{"compound": "Zn3Te2Se", "space_group": "Cc", "method": "HSE06", "calculated energy band gap [eV]": 2.08}
{"compound": "Sr2GeS4", "space_group": "Ama2", "method": "r2SCAN", "crystal density [g/cm^3]": 3.44, "energy above the convex hull of competing phases [meV atom⁻¹]": -45, "atomization energy per atom [eV/atom]": 4.39, "observed": "Sr2GeS4 (monoclinic, P21/m): density 3.56 g/cm³ (calculated from X-ray cell)"}
{"compound": "(110) TiGeO4 surface", "space_group": "I41md", "method": "r2SCAN", "surface energy γ [J m-2]": 0.96}
{"compound": "GaCuGeTe4", "space_group": "I-4", "method": "r2SCAN+rVV10", "calculated energy band gap [eV]": 0.37}
{"compound": "MnEr6Te2", "space_group": "P-62m", "method": "r2SCAN", "crystal density [g/cm^3]": 9.18, "energy above the convex hull of competing phases [meV atom⁻¹]": -7, "electronic density of states at the Fermi level N(E_F) [per eV per atom]": 0.53}
{"compound": "Ir2ThSi2", "space_group": "P4/nmm", "method": "Meep, on r2SCAN", "WGP extinction ratio at 365 nm [dB]": 29.9, "wire-grid polarizer transmittance at 365 nm [%]": 65}
{"compound": "(111) Be2AuRu surface", "space_group": "Fm-3m", "method": "r2SCAN+rVV10", "electron work function [eV]": 5.05}
{"compound": "AlZn3Nb2", "space_group": "R-3m", "method": "r2SCAN", "r2SCAN square-wire resistivity ρ (w = 8 nm, T = 300 K, any SOC correction included) [μΩ cm]": 53.0, "electron Drude lifetime τ_D at T = 300 K from r2SCAN, with spin–orbit correction if any [fs]": 13.2, "phonon-limited resistivity at 77 K from the Ziman formula (r2SCAN, including any spin-orbit correction) [μΩ cm]": 3.99, "ħω_p (r2SCAN, incl. any SOC correction) [eV]": 3.38, "(1/ρ)(dρ/dT) of the phonon-limited resistivity at 300 K in r2SCAN with any SOC correction [% per K]": 0.377, "resistivity along the most resistive direction divided by that along the least resistive (r²SCAN, any spin-orbit correction included)": 1.04}
{"compound": "Au8Cu2Li", "space_group": "C2/m", "method": "r2SCAN+rVV10", "mean atomic volume [Å^3/atom]": 15.9}
{"compound": "(031) γ-S3O9 surface", "space_group": "Pna21", "method": "r2SCAN+rVV10", "surface energy γ [J m-2]": 0.14}
{"compound": "Au2BaS2", "space_group": "I41/amd", "method": "derived from AMSET without the carriers' screening of phonons (r2SCAN's bands fitted to HSE06's, with spin-orbit coupling), and from the phonons' Boltzmann equation (r2SCAN+rVV10)", "peak n-type ZT at 600 K with the lattice thermal conductivity scaled from 300 K": 0.39}
{"compound": "FeTiTe", "space_group": "F-43m", "method": "PBEsol", "B_0 [GPa]": 162}
{"compound": "Cu2SrGeSe4", "space_group": "Ama2", "method": "r2SCAN", "E_f [eV/atom]": -0.81}
{"compound": "WIn6O12", "space_group": "R-3", "method": "G₀W₀@r2SCAN (with r2SCAN's spin-orbit coupling added)", "calculated E_g^dir (G0W0+SOC) [eV]": 3.96, "calculated minimum direct gap minus fundamental gap from G0W0 with spin-orbit coupling [eV]": 0.10}
{"compound": "ZrOTe", "space_group": "P4/nmm", "method": "r2SCAN+rVV10", "vdW-corrected r2SCAN phonon thermal conductivity κ_ph in the direction of best heat conduction at 300 K [W m⁻¹ K⁻¹]": 13.6}
{"compound": "MoSc3N4", "space_group": "P2/c", "method": "HSE06", "Λ at κ_cum/κ_L = 0.5 (HSE06 phonon BTE, 300 K) [nm]": 46.7, "four-phonon scattering fraction for heat-carrying phonons at 300 K (BTE, HSE06) [%]": 8.1, "bulk-normalised phonon thermal conductivity κ_ph/κ_ph,bulk at grain size d = 50 nm and T = 300 K (HSE06) [%]": 52.4}
{"compound": "Sn3Rh2S3", "space_group": "R-3", "method": "phonons at Γ and the response to a field (r2SCAN+rVV10)", "static dielectric constant used in AMSET": 20.4, "ħω_po [meV]": 25}
{"compound": "Ga2MoTi3", "space_group": "P-3m1", "method": "r2SCAN", "mean atomic volume [Å^3/atom]": 15.5}
{"compound": "ZnMg2S3", "space_group": "Cc", "method": "AMSET without the carriers' screening of phonons (r2SCAN's bands fitted to HSE06's, with spin-orbit coupling)", "polar optical phonon (POP) fraction of intrinsic hole scattering at 600 K [%]": 88, "ratio of the maximum p-type power factor along the best axis to the worst-axis power factor at the same carrier concentration (AMSET, 600 K)": 1.2, "peak thermoelectric power factor (PF) for holes along the most favorable axis calculated with AMSET at 600 K [μW/(cm K²)]": 10.9, "AMSET-predicted p-type electrical conductivity at a carrier density of 10¹⁹ cm⁻³ and T = 600 K [S/cm]": 5, "μ_p from AMSET at 600 K and 10¹⁹ holes/cm³ [cm²/Vs]": 3}
{"compound": "Pd3Se8", "space_group": "R-3", "method": "r2SCAN", "shear modulus [GPa]": 12, "modulus of elasticity in tension [GPa]": 35}
{"compound": "ScTiSb", "space_group": "P4/nmm", "method": "r2SCAN+rVV10", "E_f [eV/atom]": -0.83}
{"compound": "scheelite-type MoSrO4", "method": "r2SCAN+rVV10, without spin-orbit coupling, over all directions", "electron effective mass m* [m0]": 2.88}
{"compound": "Ca4Sb2O9", "space_group": "P-3c1", "method": "r2SCAN", "crystal density [g/cm^3]": 4.46, "energy above the convex hull of competing phases [meV atom⁻¹]": 17, "atomization energy per atom [eV/atom]": 5.17}
{"compound": "scheelite-type BiLiF4", "method": "PBE0", "mean atomic volume [Å^3/atom]": 13.1, "observed": "volume 13.25 Å³/atom (diffraction)"}